Calculated properties

According to r2SCAN0, rocksalt KF has a lattice constant a of 5.297 Å. As measured, KF (Fm-3m) has a = 5.35 Å (single crystal).

According to G₀W₀@r2SCAN, plus r2SCAN's shift by spin-orbit coupling, CdYCsSe3 (Cmcm, #63) (after r2SCAN+rVV10 structural relaxation) has a calculated least direct gap of 3.64 eV. Experimentally, it has an optical gap of 2.54 eV (for light along the 11.1 Å axis, at an unstated temperature, by optical absorption, on a single crystal).

According to LDA, YbP (Fm-3m, #225) has an elastic constant C33 of 209 GPa, an elastic constant C44 of 27.6 GPa and an elastic constant C66 of 27.6 GPa. When it is measured, the C44 is 62 GPa (NaCl structure, single crystal, Brillouin scattering).

According to RPBE, ZnTe has a longitudinal speed of sound of 3.56 km/s, a transverse speed of sound of 2.02 km/s and a Debye temperature of 212 K. In the lab, it shows a longitudinal speed of sound of 3.8 km/s (298 K) and a Debye temperature of 220 K.

According to B3LYP, NaBrO3 (P213, #198) has a static permittivity of 6.0. Experiment gives it a static permittivity of 5.7 (298 K, at 1 kHz, constant stress).

At the revPBE+D3 level, monoclinic AlNa3F6 shows a volume of 12.1 Å³/atom. Measurements on it find a volume of 11.74 Å³/atom (diffraction).

At the MS2 level, Ba (Im-3m) shows a bulk modulus of 8 GPa. Experimentally, it has a bulk modulus of 10.3 GPa (bcc, 298 K, annealed).

At the r2SCAN+D4 level, Mg4Nb2O9 (P-3c1) shows a lattice constant a of 5.147 Å and a lattice constant c of 13.971 Å. Measurements on it find a = 5.171 Å (Nb2Mn4O9 type).

At the CAM-B3LYP level, LaSbS2Br2 (P21/c, #14) (after r2SCAN+rVV10 structural relaxation) shows a calculated band gap of 5.73 eV.

According to revTPSS, T′-phase CuNd2O4 has a lattice constant a of 3.946 Å and a lattice constant c of 12.219 Å. As measured, it has a = 3.945, c = 12.174 Å (T' (CuNd2O4 type), polycrystal, oxygen content 3.95 by TGA, powder XRD).

According to r2SCAN+D4, ε-TeI4 has a lattice constant a of 17.071 Å and a lattice constant c of 11.907 Å. Measurements on TeI4 (I41/amd) find a = 16.12, c = 11.2 Å (tetragonal, X-ray diffraction).

According to B3LYP, eta′-Sn5Cu6 has an isotropic shear modulus of 29.0 GPa, an isotropic Young's modulus of 76.2 GPa, an isotropic Poisson's ratio of 0.316, an elastic constant C11 of 121 GPa, an elastic constant C12 of 46.8 GPa and an elastic constant C13 of 47.0 GPa. In experiments on it, the shear modulus is 35.9 GPa (ultrasonic pulse-echo), the Young's modulus is 85.56 GPa (293 K, static compression test) and the Poisson's ratio is 0.31 (ultrasonic pulse-echo).

According to PBE, Rh3Th7 (P63mc, #186) has a volume of 27.4 Å³/atom. Experimentally, it has a volume of 27.40 Å³/atom (diffraction).

According to r2SCAN, Sn2BaS5 (Pccn, #56) has a calculated band gap of 2.00 eV. When Sn2BaS5 (orthorhombic) is measured, the band gap is 2.35 eV (single crystal, approximate value).

At the CAM-B3LYP level, CdSb (Pbca, #61) (after r2SCAN+rVV10 structural relaxation) shows a calculated band gap of 2.65 eV. When it is measured, the band gap is 0.45 eV (300 K, quoted from Ermanis and Miller).

At the BEEF-vdW level, LiF (Fm-3m) (remark: without LO-TO splitting) shows a top optical phonon of 262 cm-1. In the lab, it shows a highest zone-centre phonon of 305.2 cm⁻¹.